crystal; symmetry; system; method; remark; result; lab value
tetragonal Ti2NbWAl2; I4mm, #107; -; r²SCAN-L; -; volume 16.3 Å³ per atom; -
orthorhombic BaCu2HfTe4; I222, #23; -; BLYP; -; hole mass (harmonic mean over directions) 0.569 m_e; -
MgIr2Al3; P4/mmm; -; SCAN; doubtful: it includes the strain energy of another functional's geometry; formation energy -0.78 eV per atom; -
tetragonal CuAuSn; P4/nmm, #129; -; r²SCAN+rVV10; -; formation energy 0.03 eV per atom; -
trigonal BiAgSeS; P3m1, #156; in the unit cell of YAgSeS; HSE06; -; calculated band gap 0.82 eV; -
tetragonal Ag3BiS4; I-42m, #121; -; mBEEF; doubtful: it includes the strain energy of another functional's geometry; formation energy -0.08 eV per atom; -
tetragonal Cd2STe; P-4m2, #115; +2.4% uniaxial strain parallel to [100]; B3LYP; -; calculated smallest direct gap 1.537 eV; -
monoclinic Gd2La2O3N; Pm, #6; -; PBEsol; doubtful: the cell and its end members may not have kept one structure; energy of mixing from GdLaO2 and GdLaN2 in the R-3m structure -57.09 meV/atom; -
Cu5Ga; Cmmm; -1% biaxial strain in the (001) plane; HSE06; -; "density of states within about 0.2 eV of the Fermi level 0.230 states/eV per atom; energy relative to the unstrained cell 1.055 meV/atom; mean in-plane stress, positive in tension -1.128 GPa"; -
tetragonal Mg4CuGa; I422, #97; -; LDA (VWN); -; density of states within about 0.2 eV of the Fermi level 0.375 states/eV per atom; -
rhombohedral HgAl4As4Se; R3m, #160; -; r2SCAN; -; volume 23.9 Å³ per atom; -
tetragonal ScIn4N5; I-4m2, #119; -; PBEsol; -; "shear modulus (Hill average) 49.13 GPa; Young's modulus (Hill average) 131.7 GPa; elastic constant C11 228.2 GPa; elastic constant C12 69.60 GPa; elastic constant C13 119.2 GPa"; -
tetragonal BaIrRhB2; I-4m2, #119; -; HSE06; -; "elastic constant C33 134.1 GPa; elastic constant C44 28.33 GPa; Poisson's ratio (Hill average) 0.246; longitudinal speed of sound in a polycrystal 4.687 km/s; transverse speed of sound in a polycrystal 2.721 km/s; elastic Debye temperature 346.1 K"; -
monoclinic Ag6CuNiIn4; Cm, #8; -; HSE06; -; calculated band gap 0.00 eV; -
orthorhombic Na2NiPd2Se4; Fmmm, #69; -; MACE-MPA-0 (machine-learned potential); doubtful: it relaxed to a cell whose proportions differ from the given one's by over 8%; "highest zone-centre vibration of the computed cell 278.5 cm⁻¹; energy of mixing from Na2Pd3Se4 and Na2Ni3Se4 in the Fmmm structure -4.561 meV/atom"; -
M'-LuTaO4; P2/c; +2.4% biaxial strain in the (100) plane; r2SCAN; -; "lowest optical phonon at the zone centre (negative if imaginary) 66.96 cm⁻¹; mean electronic relative permittivity 4.357; long-wavelength refractive index (mean over directions) 2.087"; unstrained LuTaO4 (M'-type fergusonite, P2/a, P2/c): electronic permittivity 4.18 (ceramic, 300 K, infrared reflectivity fit)
orthorhombic MnAlF5; Immm, #71; biaxially strained by +0.8% in the (100) plane; HSE06; -; volume 12.5 Å³ per atom; unstrained MnAlF5 (Cmcm): volume 12.03 Å³/atom (diffraction)
orthorhombic Mg2ZnCd2O5; Imm2, #44; -; HSE06; -; volume 13.5 Å³ per atom; -
orthorhombic Si2CSn; Fmm2, #42; -; r2SCAN; -; calculated band gap 0.00 eV; -
rhombohedral GaInS2; R3m, #160; -; LMBJ; -; calculated smallest direct gap 1.548 eV; -
delafossite CuAlO2; R-3m; +3% biaxial strain in the (10-10) plane; r²SCAN+rVV10; -; volume 10.3 Å³ per atom; unstrained CuAlO2 (R-3m): volume 10.04 Å³/atom (diffraction)
monoclinic As3PSe6; Pm, #6; -; HSE06+D3(BJ); -; volume 21.8 Å³ per atom; -
Sc2TeS; R3m; -2% biaxial strain in the (11-20) plane; PET-OMat-S (machine-learned potential); -; "energy relative to the unstrained cell 8.714 meV/atom; mean in-plane stress, positive in tension -3.433 GPa"; -
AgCrO2; Cmcm; -; PBEsol+U; -; net magnetic moment 0.00 μB per atom; -